Computed values

silver aluminum oxide (AgAlO2) [P6_3/mmc, hexagonal], -1.5% biaxial strain parallel to (11-20) by HSE -> calculated minimum direct energy gap 4.143 eV
BaTaNbO6 [Cm], +0.75% uniaxial strain along [001] by DFT-LDA -> calculated minimum direct energy gap 3.569 eV
BeZnS2 [P-4m2], -1.5% biaxial strain in the (001) plane by GGA-PBEsol -> calculated minimum direct energy gap 3.085 eV
ordered In0.4Al0.6N [I-4m2, tetragonal] by HSE -> calculated minimum direct energy gap 2.251 eV
SnPbNa2Cl6 [R3, rhombohedral], -3% uniaxial deformation along [0001] by HSE -> calculated minimum direct energy gap 4.475 eV
LuMoO4Cl [P-1] by optB88-vdW -> calculated minimum direct energy gap 3.092 eV
ordered HgTeSe1.5S0.5 [Cm, monoclinic], -1.5% biaxial strain parallel to (001) by CAM-B3LYP+SOC -> calculated minimum direct energy gap 3.422 eV
BWO (Bi2WO6) [Aea2, orthorhombic], -0.75% uniaxial deformation along [010] by GGA-PBEsol (remark: doubtful: two programs disagree under PBEsol) -> calculated minimum direct energy gap 1.955 eV
RbVCl6 [R-3] by DD-PBE0 -> calculated minimum direct energy gap 2.468 eV
TlRb2NaBr6 [R-3, rhombohedral] by DD-PBE0 -> calculated minimum direct energy gap 3.250 eV
LiKSeO4 [F-43m, cubic] by LAK -> calculated minimum direct energy gap 4.388 eV
SnAgRbCl6 [P312, trigonal] by r²SCAN -> calculated minimum direct energy gap 2.254 eV
ordered Sn0.5Si0.5SSe [C2, monoclinic] by r2SCAN0 -> calculated minimum direct energy gap 3.776 eV
AlBP2 [P-4m2, tetragonal], +0.5% biaxial strain parallel to (001) by TASK -> calculated minimum direct energy gap 1.373 eV
InNaRb2I4 [P2/m, monoclinic], -1.5% biaxial strain parallel to (100) by r2SCAN+D3(BJ)-ATM -> calculated minimum direct energy gap 3.237 eV
HgZn3S4 [Cm], at 2 GPa by r²SCAN -> calculated minimum direct energy gap 1.695 eV
AlB2P3 [P3m1, trigonal], -0.75% uniaxial deformation along [0001] by r²SCAN -> calculated minimum direct energy gap 1.842 eV
Ti2HfS5Se [P3m1, trigonal], in the unit cell of HfZr2S5Se by rVV10 (remark: doubtful: the gap is so narrow that the bands may be crossed or inverted) -> calculated minimum direct energy gap 0.105 eV
LuNaCs2Cl6 double perovskite [Fm-3m, cubic] by HSE -> calculated minimum direct energy gap 6.748 eV
AgRbSe [P4/nmm, tetragonal] by HSE -> calculated minimum direct energy gap 1.407 eV
Pb2CaBr6 [R-3m, rhombohedral] by HSE -> calculated minimum direct energy gap 3.522 eV
wolframite-type indium vanadate [P2/c, monoclinic] by HSE12s -> calculated minimum direct energy gap 3.388 eV
ScAl4N5 [I4/m] by HSE -> calculated minimum direct energy gap 4.396 eV [experimental value: Al0.8Sc0.2N (alloy, P63mc): band gap = 5.0 eV (film, absorption edge from spectroscopic ellipsometry)]
Ag3Na3Sb2 [R-3m, rhombohedral], +2% uniaxial deformation along [0001] by DFT-LDA (remark: doubtful: the gap is so narrow that the bands may be crossed or inverted) -> calculated minimum direct energy gap 0.345 eV
ordered Ga0.5Al0.5BN2 [R3m, rhombohedral], 10 GPa by DD-r2SCANH -> calculated minimum direct energy gap 5.862 eV
Rb2YScSe4 [P2/m], +1.2% uniaxial strain along [001] by GGA-PBEsol -> calculated minimum direct energy gap 1.444 eV
AlGeO3 [P-31m, trigonal] by optPBE-vdW -> calculated minimum direct energy gap 3.095 eV
ordered Ge0.25Si0.75 [Pmmn, orthorhombic] by HSE -> calculated minimum direct energy gap 1.243 eV
Hg2Cd5S6Se [Imm2, orthorhombic], +2% uniaxial deformation along [100] by HSE -> calculated minimum direct energy gap 1.245 eV, elastic strain energy 1.653 meV per atom, stress along the uniaxial loading direction (positive for tension) 1.020 GPa
Mg3CaO2S2 [C2, monoclinic] by DFT-LDA -> calculated minimum direct energy gap 2.945 eV
GaBP2 [R3m, rhombohedral], +3% axial strain along [1-100] at fixed cross-section by HSE03 -> calculated minimum direct energy gap 1.597 eV
2H-tungsten diselenide [P6_3/mmc, hexagonal], 1 GPa by HSE06+D3(BJ) -> calculated minimum direct energy gap 1.965 eV [experimental value: WSe2 (P63/mmc) at ambient pressure: smallest direct gap = 1.69 eV (0 K, reflectance of the A exciton)]